HfCaSiO5 (C2/c) / GGA-PBE / computed least direct gap 4.94 eV
β-platinous bromide / HSE / computed least direct gap 2.71 eV
MnBr2 (C2/m) / r2SCAN+U / computed least direct gap 3.56 eV; vs experiment: MnBr2 (P-3m1): band gap = 4.4 eV (film, 1 layer, 1.7 K, scanning tunnelling spectroscopy)
CeRa2O4 (I4/mmm) / HSE / computed least direct gap 4.29 eV
SnCu2Tl2S4 (Ibam) / HSE / computed least direct gap 1.59 eV
YbSbO4 (Pnc2) / HSE / computed least direct gap 4.22 eV / density 7.97 g/cm³
silicon(IV) oxide (I41/amd) / r²SCAN / computed least direct gap 6.53 eV; vs experiment: SiO2 (P42/mnm): optical gap = 8.75 eV (single crystal, 290 K, optical absorption threshold)
CsInBiSb (Pc) / HSE / computed least direct gap 1.54 eV
Be5As2Se2 (P-4m2) / r²SCAN / computed least direct gap 1.53 eV
LiCaBi (Pnma) / HSE / computed least direct gap 1.09 eV / density 5.45 g/cm³
Au2Cu3O6 (C2) / HSE / computed least direct gap 2.07 eV
OsLiO4 (C2/m) / HSE / computed least direct gap 1.47 eV
MnNaF4 (I41md) / r2SCAN+U / computed least direct gap 2.55 eV
LuCsSe2 (P63/mmc) / HSEsol / computed least direct gap 3.35 eV / density 6.40 g/cm³
CsAu (P42/nmc) / r²SCAN / computed least direct gap 1.43 eV
BaFe2O4 (Ama2) / r2SCAN+U / computed least direct gap 3.60 eV